Calculated properties

tetragonal Ir2LaZn2 (#139) | r2SCAN | length of lattice vector a 4.450 Å | length of lattice vector c 9.349 Å | crystal density 11.73 g/cc | average nearest-neighbor distance 2.619 Å | shortest Ir–X distance (X in the first shell) 2.489 Å | maximum distance from Ir to its first-shell neighbors 2.489 Å
tetragonal Au2SbSn (#123), ε_[110] = +0.8%, uniaxial | r2SCAN | length of lattice vector a 4.042 Å | length of lattice vector c 5.689 Å | crystal density 11.33 g/cc | average nearest-neighbor distance 2.844 Å | shortest Sn–X distance (X in the first shell) 2.844 Å | maximum distance from Sn to its first-shell neighbors 2.871 Å
NbRhCoCu (F-43m) | r2SCAN | length of lattice vector a 5.968 Å | crystal density 9.945 g/cc | average nearest-neighbor distance 2.584 Å
monoclinic Mo3W (#10) | r2SCAN | length of lattice vector a 2.741 Å | b-axis length 4.461 Å | length of lattice vector c 5.237 Å | crystal density 12.42 g/cc | average nearest-neighbor distance 2.731 Å | ∠(a, c) of the conventional cell 100.1 deg
Co2PtNi (Pmma) | PBEsol | length of lattice vector a 3.627 Å | b-axis length 3.572 Å | length of lattice vector c 7.194 Å | crystal density 13.24 g/cc | average nearest-neighbor distance 2.472 Å | shortest Ni–X distance (X in the first shell) 2.533 Å
RbCN5O2 (Cc) | HSE06 | length of lattice vector a 12.02 Å | b-axis length 5.337 Å | length of lattice vector c 8.976 Å | crystal density 2.309 g/cc | average nearest-neighbor distance 1.473 Å | ∠(a, c) of the conventional cell 94.82 deg
Ta2CoAl3 (R-3m) | r2SCAN | length of lattice vector a 5.063 Å | length of lattice vector c 11.78 Å | crystal density 9.561 g/cc | average nearest-neighbor distance 2.591 Å
Cu2InGa4 (C2/m), +3% biaxial strain in the (100) plane | r2SCAN | length of lattice vector a 8.067 Å | b-axis length 5.260 Å | length of lattice vector c 6.313 Å | crystal density 6.941 g/cc | average nearest-neighbor distance 2.546 Å | shortest Ga–X distance (X in the first shell) 2.480 Å
monoclinic O2Si (#14), biaxial ε_∥ = -1%, (001) plane | PBEsol | length of lattice vector a 13.82 Å | b-axis length 4.982 Å | length of lattice vector c 17.44 Å | crystal density 2.072 g/cc | average nearest-neighbor distance 1.614 Å | shortest Si–X distance (X in the first shell) 1.605 Å [observed: unstrained O2Si (γ-tridymite (orthorhombic)): density 2.26 g/cm³ (293 K)]
triclinic AuCuIn2Pd6 (#2) | r2SCAN | length of lattice vector a 4.725 Å | b-axis length 7.637 Å | length of lattice vector c 9.465 Å | crystal density 11.89 g/cc | average nearest-neighbor distance 2.710 Å | shortest Cu–X distance (X in the first shell) 2.673 Å
rhombohedral GeSc4Se8Sn (#160) | HSE06 | length of lattice vector a 7.885 Å | length of lattice vector c 20.85 Å | crystal density 4.450 g/cc | average nearest-neighbor distance 2.626 Å
cubic GeSc4Te3 (#221) | r2SCAN | length of lattice vector a 5.801 Å | crystal density 5.404 g/cc | average nearest-neighbor distance 2.900 Å | shortest Ge–X distance (X in the first shell) 2.900 Å | maximum distance from Ge to its first-shell neighbors 2.900 Å
monoclinic Fe3Ni4Pt (#12), biaxial ε_∥ = -4.5%, (010) plane | PBEsol | length of lattice vector a 7.647 Å | b-axis length 3.760 Å | length of lattice vector c 6.835 Å | crystal density 11.29 g/cc | average nearest-neighbor distance 2.367 Å | shortest Fe–X distance (X in the first shell) 2.347 Å
tetragonal Al3Cu6NbTi2 (#123) | PBEsol | length of lattice vector a 2.841 Å | length of lattice vector c 19.98 Å | crystal density 6.703 g/cc | average nearest-neighbor distance 2.567 Å | shortest Ti–X distance (X in the first shell) 2.674 Å | maximum distance from Ti to its first-shell neighbors 2.841 Å
cubic MgPtRhSc (#216) | r2SCAN | length of lattice vector a 6.354 Å | crystal density 9.509 g/cc | average nearest-neighbor distance 2.751 Å
Nb6V (R-3), +1.5% biaxial strain in the (0001) plane | r2SCAN | length of lattice vector a 12.38 Å | length of lattice vector c 2.764 Å | crystal density 8.262 g/cc | average nearest-neighbor distance 2.764 Å | shortest Nb–X distance (X in the first shell) 2.764 Å | maximum distance from Nb to its first-shell neighbors 3.331 Å
orthorhombic CoGa2Hf (#63), biaxial ε_∥ = -1%, (100) plane | r2SCAN | length of lattice vector a 4.028 Å | b-axis length 9.307 Å | length of lattice vector c 6.288 Å | crystal density 10.62 g/cc | average nearest-neighbor distance 2.449 Å | shortest Co–X distance (X in the first shell) 2.399 Å
calcium ferrite-type Al2CaO4, under 12 GPa | r2SCAN | length of lattice vector a 8.744 Å | b-axis length 2.821 Å | length of lattice vector c 10.15 Å | crystal density 4.192 g/cc | average nearest-neighbor distance 1.943 Å | shortest O–X distance (X in the first shell) 1.863 Å [observed: Al2CaO4 (P21/c) at ambient pressure: density 2.98 g/cm³ (printed as relative density); Al2CaO4 (Pnma): a = 8.92, b = 2.871, c = 10.316 Å (powder, X-ray diffraction, on the paper's own axes)]
Pb2Ti4O9F2 (C2/m), +1% biaxial strain in the (010) plane | r2SCAN | length of lattice vector a 14.92 Å | b-axis length 3.798 Å | length of lattice vector c 10.37 Å | crystal density 6.089 g/cc | average nearest-neighbor distance 1.996 Å | shortest O–X distance (X in the first shell) 1.776 Å [observed: Pb2Ti4O9F2 (C2/m): a = 14.63, b = 3.83 Å (powder, synchrotron X-ray Rietveld refinement, on the paper's own axes)]
orthorhombic GaInTe2 (#23), under 0.5 GPa | r2SCAN | length of lattice vector a 6.963 Å | b-axis length 8.308 Å | length of lattice vector c 8.411 Å | crystal density 6.003 g/cc | average nearest-neighbor distance 2.877 Å | shortest Ga–X distance (X in the first shell) 2.656 Å
monoclinic PtS6TiV (#8) | r²SCAN+D3(BJ) | length of lattice vector a 12.85 Å | b-axis length 3.396 Å | length of lattice vector c 8.033 Å | crystal density 4.817 g/cc | average nearest-neighbor distance 2.344 Å | ∠(a, c) of the conventional cell 106.9 deg
orthorhombic As2Mg2Zn (#72), ε_[001] = -3%, uniaxial | r2SCAN | length of lattice vector a 6.491 Å | b-axis length 11.25 Å | length of lattice vector c 5.364 Å | crystal density 4.473 g/cc | average nearest-neighbor distance 2.592 Å | shortest As–X distance (X in the first shell) 2.533 Å
FeCo3Si2 (C2/m), at 7.5 GPa | PBEsol | length of lattice vector a 6.553 Å | b-axis length 3.898 Å | length of lattice vector c 4.808 Å | crystal density 7.818 g/cc | average nearest-neighbor distance 2.287 Å | shortest Co–X distance (X in the first shell) 2.230 Å
tetragonal Nb6Ta (#139) | r2SCAN | length of lattice vector a 3.303 Å | length of lattice vector c 23.14 Å | crystal density 9.716 g/cc | average nearest-neighbor distance 2.858 Å
rhombohedral GaIn4Sb5 (#166), under 1 GPa | r2SCAN | length of lattice vector a 4.247 Å | length of lattice vector c 51.53 Å | crystal density 7.042 g/cc | average nearest-neighbor distance 2.971 Å | shortest Sb–X distance (X in the first shell) 2.880 Å | maximum distance from Sb to its first-shell neighbors 3.048 Å
orthorhombic IrRuY (#74), biaxial ε_∥ = -3.6%, (001) plane | r2SCAN | length of lattice vector a 4.976 Å | b-axis length 5.215 Å | length of lattice vector c 8.038 Å | crystal density 12.17 g/cc | average nearest-neighbor distance 2.692 Å | shortest Ru–X distance (X in the first shell) 2.488 Å
tetragonal Cu2MgS4Sn (#121) | r2SCAN | length of lattice vector a 5.518 Å | length of lattice vector c 10.81 Å | crystal density 4.019 g/cc | average nearest-neighbor distance 2.342 Å
La (Im-3m), at 2 GPa | r2SCAN | length of lattice vector a 4.147 Å | crystal density 6.470 g/cc | average nearest-neighbor distance 3.591 Å [observed: La (γ, Im-3m) at ambient pressure: density 5.97 g/cm³ (higher allotrope, not at 20 C); La (γ, bcc, Im-3m) at ambient pressure: a = 4.26 Å (above 865 C)]
HgSe (P3221), +0.8% uniaxial strain along [1-100] | HSE06 | length of lattice vector a 4.550 Å | length of lattice vector c 9.922 Å | crystal density 7.871 g/cc | average nearest-neighbor distance 2.492 Å | shortest Hg–X distance (X in the first shell) 2.491 Å | maximum distance from Hg to its first-shell neighbors 2.494 Å [observed: unstrained HgSe (F-43m): density 8.25 g/cm³ (300 K)]
monoclinic Mo2N5W3 (#8) | r2SCAN | length of lattice vector a 12.51 Å | b-axis length 2.865 Å | length of lattice vector c 5.738 Å | crystal density 13.23 g/cc | average nearest-neighbor distance 2.166 Å | ∠(a, c) of the conventional cell 96.89 deg
orthorhombic N2O (#62), under 8 GPa | HSE06+D3 | length of lattice vector a 5.391 Å | b-axis length 4.941 Å | length of lattice vector c 4.977 Å | crystal density 2.205 g/cc | average nearest-neighbor distance 1.142 Å | shortest O–X distance (X in the first shell) 1.183 Å [observed: N2O (solid, Pa-3) at ambient pressure: density 1.605 g/cm³ (78 K)]
trigonal S2TaTe2Zr (#156), ε_[1-100] = -3.6%, uniaxial | r²SCAN+D3(BJ) | length of lattice vector a 3.573 Å | length of lattice vector c 12.87 Å | crystal density 6.757 g/cc | average nearest-neighbor distance 2.607 Å | shortest S–X distance (X in the first shell) 2.475 Å | maximum distance from S to its first-shell neighbors 2.526 Å